Within DFT-PBE, a free-standing 2D crystal of VMoSe2Te2 is found to have a DOS near E_F (about ±0.2 eV) of 0.521 states/eV per atom.

Within PBE+U, KMn2Nb3O10 (space group P4/mmm) is found to have a formation energy from the elements of -2.6 eV atom⁻¹.

Within DFT-PBEsol, TiV (space group I41/amd) is found to have a density of 5.625 g/cm³, an avg. NN distance r_NN of 2.666 Å, an a-axis length of 6.153 Å, a c lattice constant of 6.163 Å and a mean distance d_avg of the 8 nearest atoms from the V site of 2.666 Å.

B31 nickel monosilicide ((001)-plane biaxial strain: -1%) was studied in GFN1-xTB (tight binding) (remark: doubtful: it relaxed to a cell whose proportions differ from the given one's by over 8%), where its E_strained − E_unstrained equals 1.323 meV per atom and its half-trace of the in-plane stress tensor (compression negative) equals -1.437 GPa.

HfTi5N6 (space group P2/m) (-1.2% biaxial strain in the (001) plane) was studied in DFT-PBEsol, where its computed bandgap equals 0.0 eV.

MgZnSn2O6 (space group Pmc21) was studied in rigid-ion Morse (force field), where its softest optical mode frequency at q = 0 (negative if unstable) equals 17.72 1/cm.

Within PW91, CoCuAl (space group F-43m) ((111)-plane biaxial strain: +0.5%) is found to have a total magnetic moment per atom of 0.3 μ_B/atom.

Within DFT-r2SCAN, MgPb (space group Pmma) ((001)-plane biaxial strain: -1.5%) is found to have a computed bandgap of 0.0 eV.

Sc4In3N7 (space group R3m) was studied in DFT-PBE, where its formation energy from the elements equals -0.9 eV atom⁻¹.

Mn2PCl (space group R-3m) was studied in DFT-r2SCAN (remark: not the ground state), where its total magnetic moment per atom equals 1.6 μ_B/atom.

A free-standing 2D crystal of MoS2 (molybdenum(IV) sulfide) (uniaxial ε = +1.5% along the shortest lattice translation) was studied in PET-OMAD-S (machine-learned potential) (remark: without LO-TO splitting), where its maximum zone-center phonon frequency (no LO-TO splitting) equals 459 1/cm.

Within DFT-PBEsol, B2 CoFe (space group Pm-3m) is found to have a volume per atom of 11 Å³ per atom. Experimentally, it has a volume of 11.66 Å³/atom (diffraction).

Within PET-MAD-S 1.6 (machine-learned potential), Ga2SbF (space group P-6m2) (remark: doubtful: it includes the strain energy of another functional's geometry) is found to have a formation energy from the elements of -0.6 eV atom⁻¹.

Within DFT-PBE, orthorhombic potassium metaniobate is found to have a distance from K to its farthest first-shell neighbor of 3.062 Å.

spinel cadmium gallium oxide (space group Fd-3m) was studied in MACE-MPA-0 (machine-learned potential) (remark: without LO-TO splitting), where its maximum zone-center phonon frequency (no LO-TO splitting) equals 670 1/cm.

Within DFT-PBEsol, ordered Cd0.5Zn0.5Te (space group P3m1) ((0001)-plane biaxial strain: -3%) is found to have a volume per atom of 30 Å³ per atom.

Within DFT-PBEsol, Ga2NAs (space group Cm) is found to have a volume per atom of 16 Å³ per atom.

Within DFT-PBE, Li2In2Sn2Sb3As (space group Fmm2) (using the Li2Ag2Sn2Sb3As cell parameters) is found to have a DOS near E_F (about ±0.2 eV) of 0.555 states/eV per atom.

Within DFT-PBEsol, HgCd4Te5 (space group I-4) is found to have a CBM effective mass of 0.03 m0.

B1 sodium hydride ((001)-plane biaxial strain: -1%) was studied in SCAN, where its E_strained − E_unstrained equals 0.644 meV per atom and its half-trace of the in-plane stress tensor (compression negative) equals -0.605 GPa.

ordered InSe0.75S0.25 (space group R3m) ((0001)-plane biaxial strain: -2.4%, cell clamped out of plane) was studied in PBE+D3(BJ), where its directionally averaged hole effective mass (harmonic mean) equals 0.166 m0 and its half-trace of the in-plane stress tensor (compression negative) equals -2.349 GPa.

orthorhombic tridymite (silicon(IV) oxide) (space group C2221) was studied in DFT (LDA), where its volume per atom equals 13 Å³ per atom. Measurements on SiO2 (C2221) find a volume of 15.08 Å³/atom (diffraction).

A15 Mo3Ge was studied in DFT-r2SCAN, where its bulk modulus B_0 equals 253 GPa.

GaAl2Sb3 (space group P3m1) ((10-10)-plane biaxial strain: +2.4%, cell clamped out of plane) was studied in HSE03, where its computed bandgap equals 0.8 eV.

Within DFT-PBEsol, TiB (titanium monoboride) (space group Pnma) ((001)-plane biaxial strain: +1%) is found to have a computed bandgap of 0.0 eV. As measured, unstrained TiB (Pnma) has a band gap of 0 eV (a metal, no gap).

Within HSE06@PBE, In4Te2SeS (space group P3m1) ((0001)-plane biaxial strain: +1.5%) is found to have a computed bandgap of 0.3 eV.

Within rev-vdW-DF2, ScGe2SbTe5 (space group P3m1) (uniaxially strained by +1.6% along [1-100]) is found to have an a-axis length of 4.261 Å, a c lattice constant of 16.99 Å, a density of 5.967 g/cm³, an avg. NN distance r_NN of 2.920 Å, a shortest Sb–X distance (X in the first shell) of 2.963 Å and a distance from Sb to its farthest first-shell neighbor of 3.279 Å.

Within DFT (LDA), La3Ti2N3O4 (space group I-4m2) (at p = 8 GPa) is found to have a CBM effective mass of 0.37 m0.

CaSn3Se2S2 (space group P4/mmm) ((001)-plane biaxial strain: -2%) was studied in DFT-PBEsol, where its a-axis length equals 5.716 Å, its c lattice constant equals 5.867 Å, its density equals 5.355 g/cm³, its avg. NN distance r_NN equals 2.858 Å, its shortest Ca–X distance (X in the first shell) equals 2.858 Å and its distance from Ca to its farthest first-shell neighbor equals 2.933 Å.

MnAl (manganese aluminum) (space group Pm-3m) (using the MnPt cell parameters) was studied in DFT-PBEsol, where its avg. NN distance r_NN equals 2.669 Å and its mean distance d_avg of the 8 nearest atoms from the Al site equals 2.669 Å.

Within DFT-PBEsol, MgSnPbBr6 (space group P312) (at p = 2 GPa) is found to have a mean electronic dielectric constant ε_∞ of 5.495 and a long-wavelength refractive index n_∞ averaged over polarisation directions of 2.344.

Within GW (G0W0@PBE), InGaAl2N4 (space group P3m1) (under uniaxial strain of +3% in the [0001] direction, other dimensions fixed) is found to have a computed bandgap of 1.7 eV.